compound & symmetry & system & functional & remark & result & experiment \\
\hline
Mg2Si & Fm-3m & +2.4% uniaxial strain along [111], other dimensions held & DFT (PBEsol) & doubtful: the gap is so narrow that the bands may be crossed or inverted & theoretical band gap 0.06 eV & unstrained Mg2Si (Fm-3m): band gap 0.79 eV \\
GaBN2 & P-6m2 & at 2 GPa & rev-vdW-DF2 & - & volume 12.0 Å³ per atom & - \\
tetragonal TaCo & P4/mmm, no. 123 & - & PET-OMat-S (machine-learned potential) & not the ground state & volume 14.6 Å³ per atom & - \\
rhombohedral Cd$_5$Se$_4$Te & R3m, no. 160 & +0.5% biaxial strain in the (11-20) plane & DFT (r2SCAN) & - & volume 30.3 Å³ per atom & - \\
triclinic C$_{26}$H$_8$Br$_2$F$_{14}$N$_2$O$_4$ & P-1, no. 2 & at 0.5 GPa & r2SCAN+D3(BJ) & doubtful & mean electron effective mass 2.11 electron masses & - \\
hexagonal TiAgGa & P6$_3$/mmc, no. 194 & - & MS-B86bl & - & volume 16.3 Å³ per atom & - \\
tetragonal NbRhPtPd & P4mm, no. 99 & - & DFT (PBEsol) & - & volume 15.0 Å³ per atom & - \\
KRb5Ag2Br4 & C2/m & - & hybrid DFT (HSE06) & - & theoretical smallest direct gap 2.307 eV & - \\
MoWN2 & P-6m2 & at 5 GPa & DFT (r2SCAN) & - & lattice constant a 2.847 Å; lattice constant c 17.20 Å; density 12.70 g/cm³; mean distance to the nearest neighbour 2.168 Å; shortest distance from Mo to its first shell of neighbours 2.171 Å; longest distance from Mo to its first shell of neighbours 2.216 Å & - \\
orthorhombic Ge$_2$Te$_2$Se & Cmc2$_1$, no. 36 & - & SG4 & - & volume 24.7 Å³ per atom & - \\
rhombohedral La$_2$Fe$_{17}$ & R-3m, no. 166 & - & DFT (r2SCAN) & - & density of states within about 0.4 eV of the Fermi level 0.682 states/eV per atom; spin polarisation near the Fermi level -56.11 %; largest spin moment on one atom 2.724 μB & - \\
trigonal MnSe$_2$ & P-3m1, no. 164 & spins parallel & DFT-LDA & - & largest spin moment on one atom 2.640 μB & MnSe2 (pyrite, Pa-3): ordered moment 5 μB (for Mn) \\
tetragonal Zn$_2$TiO$_4$ & P4$_3$22, no. 95 & +1.5% biaxial strain in the (001) plane & rigid-ion Morse (force field) & - & energy relative to the unstrained cell 2.971 meV/atom; mean in-plane stress, positive in tension 2.953 GPa & - \\
rhombohedral Mg$_3$Al$_2$Se$_6$ & R3, no. 146 & - & DFT (PBEsol) & - & hole mass (harmonic mean over directions) 1.392 m_e; shear modulus (Hill average) 14.83 GPa; Young's modulus (Hill average) 38.75 GPa; elastic constant C11 49.52 GPa; elastic constant C12 21.93 GPa & - \\
tetragonal Hf$_2$MnAu$_9$ & P4/mmm, no. 123 & - & optB86b-vdW & - & net magnetic moment 0.38 μB per atom & - \\
orthorhombic YNiIn & Pnma, no. 62 & - & PET-OMat-S (machine-learned potential) & - & shear modulus (Hill average) 28.85 GPa; Young's modulus (Hill average) 77.79 GPa; energy relative to the P-62m structure 17.21 meV/atom; Poisson's ratio (Hill average) 0.348; longitudinal speed of sound in a polycrystal 4.164 km/s; transverse speed of sound in a polycrystal 2.009 km/s & - \\
tetragonal ZrFeSi & P4/nmm, no. 129 & on the lattice of LuFeSi & optB88-vdW & - & density of states within about 0.2 eV of the Fermi level 0.427 states/eV per atom & - \\
Mg2STe & Pmc21 & - & DFT-LDA & - & volume 26.7 Å³ per atom & - \\
Cu2GeP2 & I-42d & - & PET-OMat-S (machine-learned potential) & - & volume 16.7 Å³ per atom & - \\
cubic Cu$_3$AsS$_4$ & P-43m, no. 215 & - & MS2 & - & theoretical band gap 0.00 eV & Cu3AsS4 (Pmn21): band gap 1.24 eV \\
rhombohedral Bi$_2$Sb$_2$Se$_3$ & R-3m, no. 166 & - & rev-vdW-DF2 & - & density 7.205 g/cm³; mean distance to the nearest neighbour 2.931 Å; lattice constant a 4.239 Å; lattice constant c 39.92 Å; mean distance from the Se site to its first shell of neighbours 2.995 Å & - \\
stannite-type Cu$_2$CdSnSe$_4$ & - & -1% uniaxial strain along [100] & hybrid DFT (HSE06) & - & theoretical smallest direct gap 0.636 eV & unstrained Cu2CdSnSe4 (I-42m): band gap 0.9 eV \\
Cd2SiO4 & I4/mmm & - & MACE-MPA-0 (machine-learned potential) & - & elastic constant C44 71.07 GPa; Poisson's ratio (Hill average) 0.313; longitudinal speed of sound in a polycrystal 6.125 km/s; transverse speed of sound in a polycrystal 3.195 km/s; elastic Debye temperature 480.7 K & - \\
tetragonal Ba$_2$Zn$_7$Al & P-4m2, no. 115 & - & DFT (PBEsol) & - & volume 21.2 Å³ per atom & - \\
cubic Cs$_2$LiAlH$_6$ & Fm-3m, no. 225 & on the lattice of Rb2LiAlH6 & DFT (PBEsol) & - & hole mass (harmonic mean over directions) 0.648 m_e; median energy of the optical transitions 6.653 eV & - \\
tetragonal Nb$_2$Co$_2$SiGe & P-4m2, no. 115 & +2.4% uniaxial strain along [001], other dimensions held & DD-r2SCANH & - & theoretical smallest direct gap 1.718 eV & - \\
hexagonal RbIn$_2$TlSe$_4$ & P-6m2, no. 187 & - & hybrid DFT (HSE06) & - & formation energy -0.77 eV per atom & - \\
hexagonal MgS & P6$_3$mc, no. 186 & started as P63mc & DFT-LDA & - & theoretical smallest direct gap 3.086 eV & - \\
NaAlZr2O6 & Pmm2 & - & DFT (PBEsol) & - & formation energy -2.89 eV per atom & - \\
MnPtCo3Ni3 & Amm2 & +1% biaxial strain in the (010) plane & DFT (PBEsol) & - & net magnetic moment 1.26 μB per atom & - \\
rhombohedral Au$_3$NbS$_3$Se & R3m, no. 160 & on the lattice of Ag3NbS3Se & DFT (PBEsol) & - & mean electron effective mass 0.23 electron masses & - \\
Pb4Cd2Se3Te3 & Cm & at 4.5 GPa & TM & - & theoretical smallest direct gap 0.753 eV & - \\